r2SCAN meta-GGA gives Cs2SiCl4Br2 [I4/mmm] an atomic volume of 32 Å³/atom. vdW-DF-C09 predicts that Pt3Rh [Pm-3m] (external pressure of 6 GPa) has an atomic volume of 14 Å³/atom. PET-MAD-S 1.6+D3(BJ) (machine-learned potential) predicts that SrHfF6 [R-3m] has an atomic volume of 14 Å³/atom. In the lab, SrHfF6 (P21/c) shows a volume of 15.94 Å³/atom (293 K, diffraction). PET-OMat-S (machine-learned potential) predicts that Cu2SiSe3 [Imm2] has an atomic volume of 21 Å³/atom. DFT-LDA gives Al2BiSbTe4 [P2/m] (external pressure of 2 GPa) an atomic volume of 26 Å³/atom. r2SCAN meta-GGA gives Mg2STe [P3m1] (at 2 GPa) an atomic volume of 27 Å³/atom. HSE06 hybrid DFT predicts that Ca3GaO [Pm-3m] (-0.8% biaxial strain parallel to (001)) (remark: doubtful: the k-mesh, or the interpolation on it, may be too coarse) has an atomic volume of 22 Å³/atom. r²SCAN+SOC predicts that Ta2Ti2GeSi [P4mm] has an atomic volume of 16 Å³/atom.